OTi₃ (space group R-3c) by hybrid DFT (HSE06) → E_f -1.47 eV/atom
Cd₂Hg₂MgS₆Zn (space group Cm), -3% biaxial strain in the (001) plane, other dimensions held by DFT (r2SCAN) → calculated energy gap 1.36 eV
ordered IrIn₀.₅Ga₀.₅ (space group P4/mmm) by mBEEF (remark: doubtful) → average vF 8.259 10⁵ m/s
ordered MoTe₀.₅Se₁.₅ (space group C2/m) by BEEF-vdW → calculated energy gap 0.98 eV; vs measured: MoTe0.5Se1.5 (alloy, P63/mmc): optical gap 1.42 eV (1 layer, photoluminescence peak)
In₂Ir (space group Fm-3m) by vdW-DF-C09 → calculated energy gap 0.00 eV
cubic perovskite strontium metasilicate, -1.5% uniaxial strain along [110] by rigid-ion Morse (force field) → volume per atom 10.4 Å3/atom; vs measured: unstrained SrSiO3 (C2/c): volume 14.87 Å³/atom (293 K, diffraction)
Ga₅PtZr (space group P4/mmm) by DFT-PBEsol → incompressibility 115 GPa
Mg2Cd2Zn2Se5S (space group C2) by DFT (r2SCAN) → E_f -1.03 eV/atom
ordered SnSSe₀.₅Te₀.₅ (space group P3m1), -1% uniaxial strain along [1-100] by HSE06+D3(BJ) → calculated energy gap 0.00 eV
ordered Si₀.₂₅Ge₀.₇₅ (space group R-3m) by DFT (r2SCAN) → E_f 0.01 eV/atom
CuIn (space group P6₃/mmc) by MACE-MPA-0 (machine-learned potential) (remark: without LO-TO splitting) → highest-frequency Γ mode without LO–TO splitting 206 1/cm
NiPtAl4 (space group P4/mmm) by hybrid DFT (HSE06) (remark: doubtful) → max. Γ phonon freq. (computed cell) 358.8 1/cm
LaAgTe (space group P4/nmm), -0.75% uniaxial strain along [100] by DFT-PBEsol → volume per atom 28.1 Å3/atom
Sr2MnO3 (space group Immm) by GAM → calculated energy gap 0.00 eV
Au₂BaCdZn (space group F222) by hybrid DFT (HSE06) → calculated energy gap 0.00 eV
orthorhombic Sb2Se3 (space group Pnma) by r²SCAN+rVV10 → volume per atom 27.8 Å3/atom; vs measured: volume 27.09 Å³/atom (diffraction)
CaPZn (space group C2/m) by hybrid DFT (HSE06) → volume per atom 21.4 Å3/atom
ScAlN2 (space group Amm2) by PBE0 → calculated Eg^dir 2.471 eV
C-type lutetium pyrosilicate by DFT (LDA) (remark: doubtful: it includes the strain energy of another functional's geometry) → E_f -3.51 eV/atom
CsI₆In₂La (space group R3), +1.6% biaxial strain in the (0001) plane, other dimensions held by r²SCAN+D3(BJ) → calculated energy gap 2.56 eV
Cu₃NaSSe (space group P3m1) by r²SCAN+SOC → hole effective mass (harmonic mean over directions) 0.593 m_e
Ge₃Te₄ (space group R-3m), on the lattice of Sn3Te4 by r²SCAN+SOC → average DOS within approximately ±0.2 eV of the Fermi level 0.548 states/eV per atom
Cu₂PtTi (space group Cmmm) by DFT (r2SCAN) → average DOS within approximately ±0.2 eV of the Fermi level 0.518 states/eV per atom, average vF 4.083 10⁵ m/s, isotropically averaged Drude plasma energy 4.421 eV, product of resistivity and electron mean free path, averaged over directions 12.30 10⁻¹⁶ Ω m²
Al₉TaTi₂ (space group Fmmm) by DFT (r2SCAN) → E_f -0.42 eV/atom